DFT results

Crystal; Symmetry; System; observed; Method; Remark; Total magnetic moment per atom [Bohr magnetons per atom]
VTaO₄; I-4m2, tetragonal; -; -; PBE; -; 0.33
Fe₂Co₂PdPtNi₂; R3m, rhombohedral; 2 + 2 superlattice; -; PBE; -; 1.47
TiReS₂Se₂; P3m1, trigonal; -; -; rev-vdW-DF2; -; 0.04
MnCoRu₂O₆; R3, rhombohedral; 1 + 1 superlattice; -; r2SCAN; not the ground state; 0.80
FeCoPdNi; Pmmm, orthorhombic; -; FeCoPdNi (alloy, Fm-3m): saturation moment per atom = 1.453 μB (50 K, isothermal magnetization); PBE; -; 1.40
CoPd; R-3m, rhombohedral; 1 + 1 superlattice; CoPd (alloy, Fm-3m): saturation moment per atom = 1.165 μB (magnetic induction); r2SCAN; -; 1.14
Mn₆Zn₂CN; P4/mmm, tetragonal; -; -; HSE06; -; 2.02
MnFeCo₂Ni₂; P4mm, tetragonal; 1 + 1 superlattice; -; r2SCAN+rVV10; -; 1.81